MACE-MPA-0 (machine-learned potential) gives tetragonal ordered Ta0.375Nb0.625 (space group P4/mmm) a bulk modulus of 170 GPa.

GGA-PBEsol gives FeCo3Ga2 (space group P-3m1) a bulk modulus of 210 GPa.

MACE-MPA-0 (machine-learned potential) predicts that MnRh2Sb (space group I4/mmm) has a bulk modulus of 174 GPa.

r²SCAN gives tetragonal ordered Mg0.5Cd0.5S (space group P-4m2) a bulk modulus of 60 GPa.

GGA-PBEsol gives orthorhombic iron palladium aluminum boride Fe2PdAl2B2 (space group Cmmm) a bulk modulus of 193 GPa.

PET-OMat-S (machine-learned potential) predicts that trigonal intermetallic Pt7Ni2 (space group P-31m) has a bulk modulus of 225 GPa.

rVV10 predicts that monoclinic TiSn2S4Te2 (space group Cm) has a bulk modulus of 33 GPa.

PET-OMAD-S (machine-learned potential) gives orthorhombic Cu2SnS2Se (space group Cmc21) a bulk modulus of 70 GPa.

GGA-PBEsol gives orthorhombic LaNi2SbC (space group Cmcm) a bulk modulus of 115 GPa.

MACE-MPA-0 (machine-learned potential) predicts that cubic intermetallic IrRhZnAl (space group P-43m) has a bulk modulus of 198 GPa.

GGA-PBEsol gives rhombohedral intermetallic BaCa2Mg2In2 (space group R-3m) a bulk modulus of 28 GPa.

MACE-MPA-0 (machine-learned potential) gives tetragonal silver cadmium oxide Ag2CdO4 (space group I41/a) a bulk modulus of 93 GPa.

GGA-PBEsol predicts that orthorhombic intermetallic Sc5Rh6Ga (space group Immm) has a bulk modulus of 162 GPa.

PET-OMat-S (machine-learned potential) predicts that tetragonal intermetallic Ca2MgAg4Al3 (space group P-4m2) has a bulk modulus of 54 GPa.

PET-MAD-S 1.6+D3(BJ) (machine-learned potential) predicts that monoclinic Zn2HgIn3P3S3 (space group Cm) has a bulk modulus of 66 GPa.

PET-MAD-S 1.6 (machine-learned potential) gives hexagonal barium gallium bismuth antimonide Ba6GaBiSb (space group P-6) a bulk modulus of 23 GPa.

GGA-PBEsol predicts that monoclinic intermetallic La2Ir2Al2Ga (space group C2/m) has a bulk modulus of 106 GPa.

GGA-PBEsol predicts that tetragonal intermetallic LaGaAl3 (space group I4mm) has a bulk modulus of 77 GPa.

EAM (force field) gives orthorhombic intermetallic Ni5Cu2Au2 (space group Immm) a bulk modulus of 126 GPa.

rVV10 gives AuAsTe (space group Pca21) a bulk modulus of 39 GPa.

r²SCAN gives trigonal In6AsP5 (space group P31m) a bulk modulus of 66 GPa.

MACE-MPA-0 (machine-learned potential) predicts that ZnCd2HgTe4 (space group P-42m) has a bulk modulus of 37 GPa.

rVV10 gives monoclinic aluminum monotelluride (AlTe) (space group C2/m) (remark: doubtful: it relaxed to a cell whose proportions differ from the given one's by over 8%) a bulk modulus of 26 GPa.

LDA gives monoclinic Sn2GeTe4 (space group C2/m) a bulk modulus of 40 GPa.

MEAM (force field) predicts that monoclinic intermetallic PdCu4 (space group C2/m) has a bulk modulus of 156 GPa.

GGA-PBEsol gives Nb2Co2GaSb (space group I-42d) a bulk modulus of 180 GPa.

MACE-MPA-0 (machine-learned potential) gives tetragonal intermetallic CoNiAu2Sn8 (space group I4/mmm) a bulk modulus of 76 GPa.

Measurements on PbGeO3 (Pm-3m) find a bulk modulus of 196 GPa (powder, Birch-Murnaghan fit to diamond-anvil-cell P-V data). r²SCAN predicts that cubic perovskite lead metagermanate has a bulk modulus of 193 GPa.

PET-OMat-S (machine-learned potential) gives monoclinic Cd3Al2GaAs3Se3 (space group Cm) a bulk modulus of 52 GPa.

GGA-PBEsol gives triclinic palladium silicide Pd13Si2 (space group P-1) a bulk modulus of 189 GPa.

GGA-PBEsol gives Ni5Ge (space group Cmme) a bulk modulus of 222 GPa.

GGA-PBEsol predicts that Sc3ZrO6 (space group P21/m) has a bulk modulus of 200 GPa.